| Crystal | Symmetry | Case | Theory | Volume [Å³ per atom] | experiment |
|---|---|---|---|---|---|
| triclinic C₆H₁₀Br₂HgN₂S₄ | P1̄ | at 6 GPa | rVV10 | 11 | C6H10Br2HgN2S4 (P-1) at ambient pressure: volume = 14.02 Å³/atom (293 K, diffraction) |